Simulation summary

crystal & space group & case & functional & remark & magnetization M [μB/atom] & experiment \\
\hline
CdCoBr$_4$ & - & nanosheet & PBEsol & - & 0.50 & - \\
La$_2$FeO$_4$ & Fmmm, no. 69 & - & HSEsol & not the ground state & 0.00 & - \\
MnVAsPb & P3m1, no. 156 & - & WC & - & 0.75 & - \\
CdVO$_3$ & P4mm, no. 99 & - & PBEsol & - & 0.11 & CdVO3 (Pnma): net moment = 0.2 μB/atom (roughly, at 2 K, by SQUID magnetometry, on a polycrystal) \\